Computed values

r²SCAN run on triclinic KScHBP2O9 (space group P-1) finished: mean atomic volume = 12.0 Å³/atom [lab value: volume = 11.97 Å³/atom (295 K, diffraction)]
r²SCAN run on orthorhombic La2RhPtIn4 (space group Amm2) finished: mean atomic volume = 23.5 Å³/atom
r²SCAN run on tetragonal Zr4NiGe (space group P4/mcc) finished: mean atomic volume = 19.3 Å³/atom
r²SCAN run on tetragonal ThCuAsO (space group P4/nmm) finished: mean atomic volume = 16.6 Å³/atom
r²SCAN run on CuPtSe3 (space group C2/m) finished: mean atomic volume = 20.3 Å³/atom
r²SCAN run on Ti4InGeC2 (space group P-6m2) finished: mean atomic volume = 14.2 Å³/atom
r²SCAN+rVV10 run on C8H16Au2N8Zn (space group C2/m) finished: mean atomic volume = 10.2 Å³/atom [lab value: volume = 11.16 Å³/atom (293 K, diffraction)]
r²SCAN+rVV10 run on tetragonal BaAg2AlTe4 (space group I-42m) finished: mean atomic volume = 31.2 Å³/atom
r²SCAN run on MgAl6O10 (space group Cm) finished: mean atomic volume = 9.3 Å³/atom
r²SCAN run on monoclinic SrZnUO5 (space group C2/c) finished: mean atomic volume = 15.5 Å³/atom
r²SCAN+rVV10 run on Tl2HgNpI6 (space group R3) finished: mean atomic volume = 46.6 Å³/atom
r²SCAN+rVV10 run on HfTe6Cl6 (space group Pbcm) finished: mean atomic volume = 30.3 Å³/atom [lab value: volume = 30.30 Å³/atom (diffraction)]
r²SCAN run on Ca2Y3NpN6 (space group C2/m) finished: mean atomic volume = 14.7 Å³/atom
r²SCAN+rVV10 run on triclinic C16H15NO3S2 (space group P-1) finished: mean atomic volume = 10.4 Å³/atom
r²SCAN run on orthorhombic Na3PaO4 (space group Cmmm) finished: mean atomic volume = 13.9 Å³/atom
r²SCAN run on monoclinic Yb4AmO(BO3)3 (space group Cm) finished: mean atomic volume = 12.9 Å³/atom
r²SCAN run on cubic Mg6Pd16Si7 (space group Fm-3m) finished: mean atomic volume = 15.0 Å³/atom
r²SCAN run on orthorhombic ordered Sr0.5Ca0.5Ga2O4 (space group Imm2) finished: mean atomic volume = 13.5 Å³/atom
r²SCAN run on Li2AgIrF8 (space group Cmmm) finished: mean atomic volume = 12.1 Å³/atom
r²SCAN+rVV10 run on Rb2PbBr3Cl (space group Immm) finished: mean atomic volume = 40.0 Å³/atom
r²SCAN+U run on trigonal SrFeTeO6 (space group P-31c) finished: mean atomic volume = 13.8 Å³/atom
r²SCAN+rVV10 run on orthorhombic Ag2CdBr2Cl2 (space group Pmn21) finished: mean atomic volume = 27.7 Å³/atom
r²SCAN+U run on monoclinic Sr2CoMoO6 (space group C2/m) finished: mean atomic volume = 12.4 Å³/atom
r²SCAN run on Hf2AsN (space group P63/mmc) finished: mean atomic volume = 15.2 Å³/atom
r²SCAN run on triclinic Sr3B6O11(OH)2 (space group P-1) finished: mean atomic volume = 10.4 Å³/atom [lab value: volume = 10.44 Å³/atom (298 K, diffraction)]
r²SCAN run on PdGaSb (space group F-43m) finished: mean atomic volume = 20.4 Å³/atom
r²SCAN+rVV10 run on TlInGa2Cl8 (space group P-3) finished: mean atomic volume = 29.9 Å³/atom
r²SCAN run on BaLaPd2Ga2 (space group P-3m1) finished: mean atomic volume = 25.0 Å³/atom
r²SCAN run on K2Ba(NO2)4 (space group C2/m) finished: mean atomic volume = 15.2 Å³/atom
r²SCAN run on orthorhombic CrRu5 (space group Amm2) finished: mean atomic volume = 13.4 Å³/atom
r²SCAN+rVV10 run on Rb3Fe2S4 (space group Pnma) finished: mean atomic volume = 26.8 Å³/atom
r²SCAN run on tetragonal Mg5Ag2In (space group I4/mcm) finished: mean atomic volume = 21.0 Å³/atom